Experimentally, Zn2In2S5 (R3m) has a volume of 22.00 Å³/atom (diffraction). According to PBEsol+D3(BJ), Zn₂In₂S₅ [R3m] has a cell volume per atom of 20.9 Å³ per atom.
According to r²SCAN+D3(BJ)-ATM, BaMoF₆ [R-3m] has a cell volume per atom of 14.8 Å³ per atom.
According to MACE-MPA-0 (machine-learned potential), Ca₂LuSbO₆ [R-3] has a cell volume per atom of 13.3 Å³ per atom.
At the rVV10 level, Zr2S3Se [C2/m] shows a cell volume per atom of 24.5 Å³ per atom.
According to PBEsol, AgAu₃Hg₂O₈ [P-1] has a cell volume per atom of 13.0 Å³ per atom.
According to MACE-MPA-0 (machine-learned potential), ordered Hf₀.₅Zr₀.₅Ta₂AlC₄ [P1] has a cell volume per atom of 11.4 Å³ per atom.
At the PBEsol level, NbCo [P21/m] shows a cell volume per atom of 13.9 Å³ per atom.
According to r2SCAN, CrNiP [Pnma] (remark: not the ground state; doubtful) has a cell volume per atom of 11.8 Å³ per atom.